Q: What does r²SCAN give for MgTi (No. 67)?
A: The atomic volume is 19.4 A^3/atom.

Task: estimate the r²SCAN result for Zr3Mn4Ge4 (Immm).
Answer: atomic volume 16.7 A^3/atom

Q: What does r2SCAN+rVV10 give for LaSiTe₃ (No. 148)?
A: The atomic volume is 36.0 A^3/atom.

Task: estimate the r²SCAN result for SrMg2N2 (P-3m1).
Answer: atomic volume 14.3 A^3/atom

Task: estimate the r²SCAN result for Lu₃Ni₆Si₂ (No. 229).
Answer: atomic volume 14.4 A^3/atom

Q: What does r²SCAN give for NbFeSi (No. 62) (non-spin-polarized)?
A: The atomic volume is 13.3 A^3/atom.

Q: What does r²SCAN give for gamma-Nb₄N₃ (No. 139)?
A: The atomic volume is 11.9 A^3/atom.

Task: estimate the HSE06 result for Tl₂HgSnTe₄ (No. 121).
Answer: atomic volume 33.9 A^3/atom
Experiment gives it a volume of 31.54 Å³/atom (175 K, diffraction).

Q: What does r²SCAN give for eta-Ti₄Ni₂O?
A: The atomic volume is 12.8 A^3/atom.
In experiments on it, the volume is 12.98 Å³/atom (diffraction).

Q: What does r²SCAN give for CrB-type tantalum monoboride?
A: The atomic volume is 11.2 A^3/atom.
Measurements on it find a volume of 11.21 Å³/atom (diffraction).

Q: What does r²SCAN give for Mg₂CdTe₃ (No. 9)?
A: The atomic volume is 34.2 A^3/atom.

Q: What does r2SCAN+rVV10 give for NiH₆C₄O₆ (No. 14)?
A: The atomic volume is 8.5 A^3/atom.
Measurements on NiH6C4O6 (P21/c) find a volume of 9.56 Å³/atom (298 K, diffraction).

Q: What does r2SCAN+U give for Ca3V10O25 (P1)?
A: The atomic volume is 12.6 A^3/atom.

Q: What does revTPSS give for SrCo₄As₁₂ (No. 204)?
A: The atomic volume is 16.6 A^3/atom.

Task: estimate the r²SCAN result for hematite (iron sesquioxide).
Answer: atomic volume 10.0 A^3/atom
Experiment gives Fe2O3 (R-3c) a volume of 10.04 Å³/atom (diffraction).

Task: estimate the r²SCAN result for Sr₂PtH₆ (No. 64).
Answer: atomic volume 12.1 A^3/atom

Task: estimate the r²SCAN result for Na₄VO₄ (No. 2).
Answer: atomic volume 13.6 A^3/atom

Q: What does r²SCAN give for RbIn4 (I4/mmm)?
A: The atomic volume is 31.0 A^3/atom.

Q: What does r²SCAN give for Ta₂TeSe₂ (No. 11)?
A: The atomic volume is 22.0 A^3/atom.

Q: What does r2SCAN+rVV10 give for CdAl₄As₄S (No. 8)?
A: The atomic volume is 23.0 A^3/atom.

Q: What does r²SCAN give for yttrium disulfide (No. 14)?
A: The atomic volume is 20.2 A^3/atom.

Q: What does r2SCAN+rVV10 give for Pb2CdO2Cl2 (C2/m)?
A: The atomic volume is 21.4 A^3/atom.

Task: estimate the r2SCAN+rVV10 result for rocksalt holmium monoselenide (No. 225).
Answer: atomic volume 23.0 A^3/atom
Experimentally, HoSe (Fm-3m) has a volume of 22.74 Å³/atom (diffraction).

Task: estimate the HSE06 result for FeSi-type osmium monosilicide (No. 198).
Answer: atomic volume 13.3 A^3/atom
As measured, OsSi (P213) has a volume of 13.22 Å³/atom (diffraction).

Task: estimate the r²SCAN result for CaNiGeN (No. 129).
Answer: atomic volume 14.7 A^3/atom

Task: estimate the r2SCAN+rVV10 result for yttrium mononitride (No. 194).
Answer: atomic volume 17.0 A^3/atom
Experiment gives YN (Fm-3m) a volume of 14.50 Å³/atom (diffraction).

Q: What does r²SCAN give for HfPdGa₂ (No. 62)?
A: The atomic volume is 16.3 A^3/atom.

Task: estimate the r²SCAN result for ullmannite-type PdSbS.
Answer: atomic volume 20.3 A^3/atom

Task: estimate the r²SCAN result for MnCoGa (No. 156).
Answer: atomic volume 12.3 A^3/atom

Task: estimate the r²SCAN result for Th2Zn17-type Y₂Fe₁₇.
Answer: atomic volume 13.8 A^3/atom

Q: What does r²SCAN give for La₄NiRh₃ (No. 25)?
A: The atomic volume is 23.5 A^3/atom.

Task: estimate the r2SCAN+rVV10 result for n = 2 Ruddlesden–Popper Sr₃Ti₂O₇.
Answer: atomic volume 12.8 A^3/atom
When Sr3Ti2O7 (I4/mmm) is measured, the volume is 12.92 Å³/atom (diffraction).